Computed values

Within PBE, yttrium tantalate in No. 4 (biaxial ε∥ = -0.5%, (010) plane) is found to have a first-shell Ta bond distance (max.) of 2.181 Å and an εzz (z normal to the (010) plane) of 0.338 %.
Within SCAN, TaAs in P63/mmc (remark: doubtful: it includes the strain energy of another functional's geometry) is found to have a relative energy vs. the I41md polymorph of 97.64 meV per atom.
SrMg2N2 in No. 99 was studied in TPSS (remark: doubtful), where its harmonic average of the effective mass of holes over crystal directions equals 1.191 m_e.
Within PBE+U, Sr4Mn2V2O9 in No. 69 is found to have a largest atomic spin magnetic moment of 4.300 μ_B.
Within PET-MAD-S 1.6+D3(BJ) (machine-learned potential), Na2SrSnO4 in No. 187 (uniaxial strain ε = +1.6% along [0001]) is found to have a total energy per atom referenced to zero strain of 1.881 meV per atom and a uniaxial normal stress (compression negative) of 2.263 GPa.
Within PET-OMAD-S+D3(BJ) (machine-learned potential), nevskite (bismuth monoselenide) in No. 164 (biaxial ε∥ = +1.5%, (0001) plane) is found to have an average volume per atom of 27.6 Å3/atom. In experiments on unstrained BiSe (Fm-3m), the volume is 26.87 Å³/atom (diffraction).
Within rSCAN, β-tin silicon in No. 141 is found to have a near-Fermi-level density of states (DOS, window half-width ≈ 0.2 eV) of 0.331 states/eV per atom and a mean Fermi velocity ⟨vF⟩ of 13.11 10⁵ m/s.
Within PBE, fcc aluminum is found to have a bulk elastic modulus of 80 GPa. Measurements on Al (Fm-3m) find a bulk modulus of 75.5 GPa (293 K, 99.99% purity).
rock-salt lead selenide in No. 225 was studied in PBEsol (remark: without LO-TO splitting), where its maximum zone-center phonon frequency (no LO-TO splitting) equals 54 cm⁻¹. Measurements on it find a zone-centre TO phonon of 44 cm⁻¹ (300 K).
Within PBE, ordered Si0.5Ge0.5 in No. 8 (P = 2 GPa) is found to have a first-shell Ge bond distance (max.) of 2.483 Å and a ΔV/V of -2.746 %.
BaPt2Se3 in No. 92 was studied in LDA (remark: doubtful: it includes the strain energy of another functional's geometry), where its formation enthalpy equals -0.76 eV per atom.
MnAu2 in No. 139 was studied in LDA, where its magnetization M equals 1.32 μB per atom. Experiment gives MnAu2 (I4/mmm) a saturation moment per atom of 1.16 μB (tetragonal, in a saturating field, field-induced ferromagnetic state, extrapolated to infinite field and 0 K, magnetization).
Ta2ZnSn in No. 47 (biaxial ε∥ = +0.8%, (001) plane) was studied in PBE (remark: doubtful), where its mean Fermi velocity ⟨vF⟩ equals 4.366 10⁵ m/s.
Within PBEsol, TiCr3Al2C2 in No. 156 is found to have an average volume per atom of 11.4 Å3/atom.
Mg2HfGeO6 in R3 was studied in SevenNet-0 (machine-learned potential), where its G_VRH equals 72.69 GPa, its aggregate Young's modulus Y (VRH) equals 187.2 GPa, its elastic tensor component C11 equals 280.9 GPa, its elastic tensor component C12 equals 124.6 GPa, its elastic tensor component C13 equals 79.24 GPa and its elastic tensor component C33 equals 216.4 GPa.
CoCuSb6 in No. 31 (uniaxial strain ε = +4.5% along [010]) was studied in PBE+D3(BJ), where its average volume per atom equals 22.6 Å3/atom.